Task: estimate the SevenNet-0 (machine-learned potential) result for BaCuGaP2 in I-4m2, #119.
Answer: elastic constant C44 10.10 GPa, Poisson's ratio (Hill average) 0.378, longitudinal speed of sound in a polycrystal 3.546 km/s, transverse speed of sound in a polycrystal 1.573 km/s and elastic Debye temperature 191.6 K

Q: What does PET-OMat-S (machine-learned potential) give for PtNi2Fe3 in P3m1?
A: The elastic constant C44 is 38.76 GPa.

Task: estimate the MACE-MPA-0 (machine-learned potential) result for GeO6SrTi2 in P4/mmm, #123.
Answer: elastic constant C44 78.10 GPa

Task: estimate the PET-OMat-S (machine-learned potential) result for Cu2CoSiTe4 in I-42m (remark: not the ground state).
Answer: elastic constant C44 24.03 GPa, Poisson's ratio (Hill average) 0.339, longitudinal speed of sound in a polycrystal 3.572 km/s, transverse speed of sound in a polycrystal 1.762 km/s and elastic Debye temperature 198.0 K

Q: What does PET-OMat-S (machine-learned potential) give for Ag3Zn in R-3m, #166?
A: The elastic constant C44 is 19.49 GPa, the Poisson's ratio (Hill average) is 0.385, the longitudinal speed of sound in a polycrystal is 3.509 km/s, the transverse speed of sound in a polycrystal is 1.517 km/s and the elastic Debye temperature is 197.9 K.

Task: estimate the optB88-vdW result for NTi in Fm-3m, #225 (at the lattice parameters of HfN).
Answer: elastic constant C44 131.1 GPa, Poisson's ratio (Hill average) 0.143, longitudinal speed of sound in a polycrystal 7.419 km/s, transverse speed of sound in a polycrystal 4.788 km/s and elastic Debye temperature 688.4 K
Experiment gives unstrained NTi (B1, Fm-3m) a Debye temperature of 636 K (calorimetric, computed per mole of metal atoms, not per mole of all atoms, low-temperature specific heat). Experiment gives unstrained NTi (Fm-3m) a Poisson's ratio of 0.25, a longitudinal speed of sound of 9.4 km/s (Brillouin scattering) and a transverse speed of sound of 5.72 km/s (Brillouin scattering). Experiment gives unstrained NTi (cubic, Fm-3m) a C44 of 170 GPa.

Task: estimate the Stillinger-Weber (force field) result for ZnHgSSe in R3m.
Answer: elastic constant C44 25.63 GPa, Poisson's ratio (Hill average) 0.323, longitudinal speed of sound in a polycrystal 4.076 km/s, transverse speed of sound in a polycrystal 2.083 km/s and elastic Debye temperature 240.8 K

Task: estimate the SevenNet-l3i5 (machine-learned potential) result for Cd4Ga2O7 in P63/mmc.
Answer: elastic constant C44 15.73 GPa and Poisson's ratio (Hill average) 0.451

Q: What does PET-OMat-S (machine-learned potential) give for Ga3Mo2 in P4/m, #83?
A: The elastic constant C44 is 75.84 GPa.

Task: estimate the PET-OMat-S (machine-learned potential) result for Li8O6Sn in P63cm, #185.
Answer: elastic constant C44 51.07 GPa, Poisson's ratio (Hill average) 0.250, longitudinal speed of sound in a polycrystal 6.542 km/s, transverse speed of sound in a polycrystal 3.775 km/s and elastic Debye temperature 575.8 K

Task: estimate the SevenNet-l3i5 (machine-learned potential) result for InAlO3 in R3.
Answer: elastic constant C44 58.14 GPa, Poisson's ratio (Hill average) 0.275, longitudinal speed of sound in a polycrystal 6.814 km/s, transverse speed of sound in a polycrystal 3.794 km/s and elastic Debye temperature 562.6 K

Q: What does PET-OMAD-S (machine-learned potential) give for GaInSb2 in P3m1, #156?
A: The elastic constant C44 is 18.77 GPa.

Q: What does MACE-MPA-0 (machine-learned potential) give for wurtzite OZn?
A: The elastic constant C44 is 35.11 GPa, the Poisson's ratio (Hill average) is 0.361, the longitudinal speed of sound in a polycrystal is 5.826 km/s, the transverse speed of sound in a polycrystal is 2.715 km/s and the elastic Debye temperature is 393.1 K.
Experiment gives it a C44 of 42 GPa (wurtzite), a Poisson's ratio of 0.358 (hexagonal, 293 K, polycrystal average from single-crystal data), a longitudinal speed of sound of 6.33 km/s, a transverse speed of sound of 2.95 km/s (zincite) and a Debye temperature of 410 K (zincite, polycrystal, 298 K, from elastic constants, 99% dense).

Q: What does SevenNet-l3i5 (machine-learned potential) give for wurtzite HgTe?
A: The elastic constant C44 is 10.22 GPa, the Poisson's ratio (Hill average) is 0.346, the longitudinal speed of sound in a polycrystal is 2.569 km/s, the transverse speed of sound in a polycrystal is 1.245 km/s and the elastic Debye temperature is 125.0 K.
In experiments on HgTe (F-43m), the Poisson's ratio is 0.35 (290 K, Hill average from single-crystal stiffnesses) and the longitudinal speed of sound is 2.76 km/s (298 K). In experiments on HgTe (sphalerite, F-43m), the Debye temperature is 144 K (0 K).

Q: What does PET-OMat-S (machine-learned potential) give for PbSnTe2 in R-3m, #166?
A: The elastic constant C44 is 34.21 GPa.

Task: estimate the MACE-MPA-0 (machine-learned potential) result for Al2GaO6Sc in R3, #146.
Answer: elastic constant C44 90.37 GPa, Poisson's ratio (Hill average) 0.288, longitudinal speed of sound in a polycrystal 8.597 km/s, transverse speed of sound in a polycrystal 4.687 km/s and elastic Debye temperature 727.4 K

Q: What does PBE+D3(BJ) give for PtS2 in P-3m1, #164?
A: The elastic constant C44 is 48.88 GPa.

Q: What does DFT (PBE) give for AlV in P4/mmm, #123?
A: The elastic constant C44 is 121.0 GPa.

Task: estimate the PET-OMat-S (machine-learned potential) result for GaN5Sc2Y2 in R3m, #160.
Answer: elastic constant C44 72.06 GPa

Q: What does MACE-MPA-0+D3(BJ) (machine-learned potential) give for In2N5Sc3 in R-3m, #166?
A: The elastic constant C44 is 101.7 GPa, the Poisson's ratio (Hill average) is 0.245, the longitudinal speed of sound in a polycrystal is 7.535 km/s, the transverse speed of sound in a polycrystal is 4.381 km/s and the elastic Debye temperature is 636.9 K.

Q: What does Stillinger-Weber (force field) give for Zn2HgSTe2 in P3m1?
A: The elastic constant C44 is 20.52 GPa, the Poisson's ratio (Hill average) is 0.350, the longitudinal speed of sound in a polycrystal is 3.906 km/s, the transverse speed of sound in a polycrystal is 1.878 km/s and the elastic Debye temperature is 210.2 K.

Q: What does PET-OMAD-S (machine-learned potential) give for Cd2HgS2Se in P3m1, #156?
A: The elastic constant C44 is 13.13 GPa, the Poisson's ratio (Hill average) is 0.376, the longitudinal speed of sound in a polycrystal is 3.557 km/s, the transverse speed of sound in a polycrystal is 1.587 km/s and the elastic Debye temperature is 179.8 K.

Q: What does MACE-MPA-0 (machine-learned potential) give for Mg2TiGeO6 in R3?
A: The elastic constant C44 is 69.94 GPa, the Poisson's ratio (Hill average) is 0.278, the longitudinal speed of sound in a polycrystal is 7.932 km/s, the transverse speed of sound in a polycrystal is 4.401 km/s and the elastic Debye temperature is 669.6 K.

Task: estimate the PET-OMat-S (machine-learned potential) result for FeGa2Se4 in I-42m, #121.
Answer: elastic constant C44 25.75 GPa, Poisson's ratio (Hill average) 0.265, longitudinal speed of sound in a polycrystal 3.626 km/s, transverse speed of sound in a polycrystal 2.049 km/s and elastic Debye temperature 232.5 K

Q: What does PET-OMAD-S (machine-learned potential) give for P4TeTi2 in P-6m2, #187?
A: The elastic constant C44 is 2.13 GPa.

Q: What does r2SCAN meta-GGA give for NbAs in I41md?
A: The elastic constant C44 is 71.13 GPa, the Poisson's ratio (Hill average) is 0.284, the longitudinal speed of sound in a polycrystal is 6.019 km/s, the transverse speed of sound in a polycrystal is 3.307 km/s and the elastic Debye temperature is 421.9 K.
Experiment gives NbAs (I41md) a Debye temperature of 450 K (Weyl semimetal phase, single crystal, calorimetric, thermal relaxation calorimetry).

Task: estimate the MACE-MPA-0 (machine-learned potential) result for CdCu2O4Zn in P4/mmm, #123.
Answer: elastic constant C44 49.62 GPa, Poisson's ratio (Hill average) 0.387, longitudinal speed of sound in a polycrystal 5.377 km/s, transverse speed of sound in a polycrystal 2.307 km/s and elastic Debye temperature 350.7 K

Q: What does r2SCAN meta-GGA give for Hg2SeTe in R3m?
A: The elastic constant C44 is 10.88 GPa, the Poisson's ratio (Hill average) is 0.368, the longitudinal speed of sound in a polycrystal is 2.812 km/s, the transverse speed of sound in a polycrystal is 1.286 km/s and the elastic Debye temperature is 134.9 K.

Task: estimate the PET-OMAD-S (machine-learned potential) result for AsPdPtSb in P3m1, #156.
Answer: elastic constant C44 11.21 GPa, Poisson's ratio (Hill average) 0.433, longitudinal speed of sound in a polycrystal 3.721 km/s, transverse speed of sound in a polycrystal 1.278 km/s and elastic Debye temperature 162.2 K

Q: What does PET-MAD-S 1.6 (machine-learned potential) give for AlC4Hf6Si in P-6m2, #187?
A: The elastic constant C44 is 130.1 GPa, the Poisson's ratio (Hill average) is 0.208, the longitudinal speed of sound in a polycrystal is 5.328 km/s, the transverse speed of sound in a polycrystal is 3.236 km/s and the elastic Debye temperature is 433.5 K.

Task: estimate the EAM (force field) result for CoMo2 in I4/mcm, #140.
Answer: elastic constant C44 131.9 GPa, Poisson's ratio (Hill average) 0.284, longitudinal speed of sound in a polycrystal 6.593 km/s, transverse speed of sound in a polycrystal 3.618 km/s and elastic Debye temperature 494.5 K

Q: What does MEAM (force field) give for Co2Fe2Ni in R3m, #160?
A: The elastic constant C44 is 56.63 GPa.